DFT results

Crystal	Symmetry	Case	Functional	Remark	Result	experiment
Ag12Sn3Sb	Pmm2	neutral missing Sn atom (site 1 of 3), 32 atoms per supercell	PBEsol	-	density of states N(E) averaged over approximately EF ± 0.4 eV 0.281 states/eV per atom	-
Li2AgAl	F-43m	-	SCAN	-	density of states N(E) averaged over approximately EF ± 0.4 eV 0.317 states/eV per atom	-
Ge3Sn	P-4m2	-	LAK	-	density of states N(E) averaged over approximately EF ± 0.4 eV 0.031 states/eV per atom	-
Ir4SiGe3	R3	-	PBE	-	density of states N(E) averaged over approximately EF ± 0.4 eV 0.207 states/eV per atom	-
Nb4AlTe8	F-43m	-	RPBE	doubtful	density of states N(E) averaged over approximately EF ± 0.4 eV 0.566 states/eV per atom	-
ZrCr3Al2C2	P3m1	-	r²SCAN	-	density of states N(E) averaged over approximately EF ± 0.4 eV 0.660 states/eV per atom	-
Hf3AlN	Cmcm	-	rSCAN	-	density of states N(E) averaged over approximately EF ± 0.4 eV 0.446 states/eV per atom	-
marcasite CrSb2	-	-	vdW-DF-cx	not the ground state	density of states N(E) averaged over approximately EF ± 0.4 eV 0.501 states/eV per atom; spin polarisation of the electronic states near the Fermi level -9.79 %; largest atomic spin magnetic moment 2.948 Bohr magnetons	ordered moment 1.94 μB (marcasite, for Cr, neutron diffraction)